Calculated properties

Q: What does r2SCAN give for IrSi2 (#12)?
A: The computed energy band gap is 0.00 eV.

Q: What does r2SCAN give for gamma-Li3BN2?
A: The computed energy band gap is 3.84 eV.

Task: estimate the r2SCAN result for LaYSe2S (#11).
Answer: computed energy band gap 1.68 eV

As measured, AgI (wurtzite, P63mc) has a band gap of 2.8 eV (300 K).
Q: What does HSE06 give for tetragonal AgI?
A: The computed energy band gap is 2.38 eV.

Task: estimate the r2SCAN result for Er2NiSb2 (P-4m2) (remark: 4f levels left out).
Answer: computed energy band gap 0.00 eV

Task: estimate the HSE06 result for RbGaH2 (#62).
Answer: computed energy band gap 1.85 eV

Q: What does HSE06 give for SrLa2S2F4 (#139)?
A: The computed energy band gap is 2.74 eV.

Q: What does r2SCAN give for LuYV2O8 (#119)?
A: The computed energy band gap is 3.33 eV.

In the lab, CdGeP2 (I-42d) shows a band gap of 1.8 eV (0 K).
Task: estimate the HSE06 result for chalcopyrite CdGeP2 (I-42d).
Answer: computed energy band gap 1.75 eV

Task: estimate the DD-r2SCANH with spin-orbit coupling result for Cs3NbF8 (I-42m).
Answer: computed energy band gap 9.19 eV

Q: What does r2SCAN give for Hf5Cd2Sn3B6 (#156)?
A: The computed energy band gap is 0.00 eV.

Task: estimate the HSE06+D3 result for GaI (Cmcm).
Answer: computed energy band gap 1.74 eV

Experiment gives KCuZrSe3 (Cmcm) a band gap of 0.9 eV (powder, diffuse reflectance).
Task: estimate the HSE06 result for KCuZrSe3 (Cmcm).
Answer: computed energy band gap 0.98 eV

Q: What does HSE06 give for YNbN2Cl2 (I4mm)?
A: The computed energy band gap is 1.72 eV.

Task: estimate the HSE06 result for Tl2SrTa2O7 (I4/mmm).
Answer: computed energy band gap 3.03 eV

Q: What does HSE06 give for Na2SnS3 (#12)?
A: The computed energy band gap is 2.54 eV.